{"compound": "ordered Rb₀.₅K₀.₅NbO₃", "space_group": "R3m", "method": "M11-L", "theoretical band gap [eV]": 2.85}
{"compound": "Cl", "space_group": "Fmmm", "system": "external pressure of 2 GPa", "method": "rev-vdW-DF2", "remark": "without LO-TO splitting", "ω_max(Γ) [cm-1]": 464, "measured": "Cl (Cmce) at ambient pressure: highest zone-centre phonon 540 cm⁻¹ (15 K, Raman spectroscopy)"}
{"compound": "Na2Cd2SSe2", "space_group": "C2/m", "method": "RS-DDH", "theoretical band gap [eV]": 2.56}
{"compound": "Cs2NaFeCl6 double perovskite", "space_group": "Fm-3m", "system": "+2.25% shear strain between [001] and [110]", "method": "r2SCAN meta-GGA", "lowest zone-centre optic mode frequency (negative when imaginary) [cm-1]": 50.70}
{"compound": "NaLiSnF6", "space_group": "P312", "method": "GW (G₀W₀@r2SCAN)", "theoretical band gap [eV]": 9.97}
{"compound": "Sr3Bi2", "space_group": "P-3m1", "method": "SevenNet-0 (machine-learned potential)", "V/N [Å³ per atom]": 41.4}
{"compound": "delafossite CuLaO₂", "space_group": "R3̄m", "system": "under uniaxial strain of +2% in the [112̄0] direction", "method": "MACE-MPA-0 (machine-learned potential)", "lowest zone-centre optic mode frequency (negative when imaginary) [cm-1]": 108.7}
{"compound": "Ba3Sc2Cu2O5Se2", "space_group": "I4/mmm", "method": "SevenNet-0 (machine-learned potential)", "remark": "doubtful: the cell is unstable against strain in DFT", "bulk modulus K [GPa]": 72}
{"compound": "ReSeTe", "space_group": "P3m1", "system": "in the CrSeTe lattice", "method": "HSE03", "largest local magnetic moment (spin contribution) [μ_B]": 1.868}
{"compound": "AgRbH₂I₄", "space_group": "I222", "method": "DFT-LDA", "theoretical band gap [eV]": 2.83}
{"compound": "SrMg2Ag3", "space_group": "P6/mmm", "method": "HSE06 hybrid DFT", "remark": "doubtful: it includes the strain energy of another functional's geometry", "ΔH_f [eV/atom]": -0.20}
{"compound": "TaSi", "space_group": "Pnma", "system": "-1% uniaxial strain along [001]", "method": "HSE06 hybrid DFT", "V/N [Å³ per atom]": 15.1}
{"compound": "CoRuZrSc", "space_group": "P4mm", "system": "-1.2% (100) biaxial strain", "method": "PET-OMat-S (machine-learned potential)", "strain energy E_s [meV per atom]": 4.180, "average in-plane stress (tensile positive) [GPa]": -3.466}
{"compound": "TiMo2Sb", "space_group": "P42/mmc", "method": "DFT (PBEsol)", "second-order elastic constant C33 [GPa]": 353.2, "second-order elastic constant C44 [GPa]": 91.45, "polycrystalline Poisson's ratio ν (Hill average)": 0.284, "speed of sound (longitudinal, polycrystalline) [km s⁻¹]": 6.100, "transverse wave speed c_T in a polycrystalline solid [km s⁻¹]": 3.349, "Debye temperature from elastic constants [K]": 438.8}
{"compound": "Al₃TaTi₂", "space_group": "Pmmm", "method": "DFT-LDA", "ΔH_f [eV/atom]": -0.37}
{"compound": "AlCdGeN₃", "space_group": "P2₁", "method": "DFT (PBEsol)", "hole effective mass (harmonic mean over directions) [m₀]": 1.092, "modulus of rigidity (Hill average) [GPa]": 87.51, "aggregate Young's modulus Y (VRH) [GPa]": 224.9, "maximum zone-centre phonon frequency ω_max of the modelled cell [cm-1]": 799.0, "polycrystalline Poisson's ratio ν (Hill average)": 0.285, "speed of sound (longitudinal, polycrystalline) [km s⁻¹]": 7.080}
{"compound": "Nb₃LiO₈", "space_group": "C2/c", "method": "DFT-LDA", "theoretical band gap [eV]": 2.83, "measured": "Nb3LiO8 (P21/c): band gap 3.76 eV (powder, diffuse reflectance)"}
{"compound": "K2CaGeO4", "space_group": "I-4", "method": "BLYP+U", "remark": "doubtful: it relaxed to a cell whose proportions differ from the given one's by over 8%", "conduction-band effective mass [m₀]": 0.46}
{"compound": "NbPt", "space_group": "Pmma", "method": "DFT (PBEsol)", "electronic density of states near the Fermi level (within about 0.2 eV) [states/eV per atom]": 0.835, "⟨v_F⟩ [10⁵ m/s]": 4.137, "ħω_p (directional average) [eV]": 5.751, "direction-averaged ρλ [10⁻¹⁶ Ω m²]": 8.610}
{"compound": "TiW", "space_group": "P21/m", "method": "r2SCAN meta-GGA", "electrical resistivity at 300 K [micro-ohm cm]": 23.7}
{"compound": "CuCs₅O₂Te", "space_group": "P4/mmm", "method": "PBEsol+U", "V/N [Å³ per atom]": 36.3}
{"compound": "ZnLuLi", "space_group": "P6̄2m", "method": "r2SCAN meta-GGA", "lowest zone-centre optic mode frequency (negative when imaginary) [cm-1]": 83.16}
{"compound": "ordered IrBiSe₀.₅S₀.₅", "space_group": "P2₁", "method": "r2SCAN meta-GGA", "remark": "doubtful", "hole effective mass (harmonic mean over directions) [m₀]": 0.365}
{"compound": "InZnPtTi", "space_group": "F4̄3m", "system": "in the TiNiZnIn lattice", "method": "BEEF-vdW", "lowest zone-centre optic mode frequency (negative when imaginary) [cm-1]": 125.4}
{"compound": "AlCoIrZr", "space_group": "F4̄3m", "method": "DFT-LDA", "electronic density of states near the Fermi level (within about 0.2 eV) [states/eV per atom]": 0.667, "⟨v_F⟩ [10⁵ m/s]": 3.068, "spin polarization near E_F [%]": -10.41}
{"compound": "RhNaTe₂", "space_group": "P3̄m1", "method": "DFT (PBEsol)", "lowest zone-centre optic mode frequency (negative when imaginary) [cm-1]": 110.8, "directionally averaged lattice thermal conductivity κ_L at 300 K [W/mK]": 4.300, "κ_ph(300 K) perpendicular to the c axis [W/mK]": 5.839, "κ_L,c(300 K) [W/mK]": 1.222, "mean phonon thermal conductivity κ_ph at 300 K, excluding phonon-isotope scattering [W/mK]": 4.351}
{"compound": "NbTiMo2", "space_group": "F-43m", "method": "HSE06 hybrid DFT", "ΔH_f [eV/atom]": -0.02}
{"compound": "V₃HfS₃Se₅", "space_group": "Pm", "method": "HSE06+D3(BJ)", "electronic density of states near the Fermi level (within about 0.4 eV) [states/eV per atom]": 0.210, "spin polarization near E_F [%]": 53.71, "largest local magnetic moment (spin contribution) [μ_B]": 1.540}
{"compound": "RhNaF₆", "space_group": "R3̄", "system": "-2.4% (0001) biaxial strain", "method": "HSE06 hybrid DFT", "largest local magnetic moment (spin contribution) [μ_B]": 1.363}
{"compound": "In3GaO6", "space_group": "R3", "method": "DFT (PBEsol)", "static dielectric constant κ": 14.1}
{"compound": "Ag₂RhSc", "space_group": "I4/mmm", "method": "PET-OMat-S (machine-learned potential)", "lowest zone-centre optic mode frequency (negative when imaginary) [cm-1]": 100.7}
{"compound": "MoNbTiSi₅", "space_group": "P4/mmm", "method": "DFT-LDA", "remark": "doubtful: it includes the strain energy of another functional's geometry", "ΔH_f [eV/atom]": -0.08}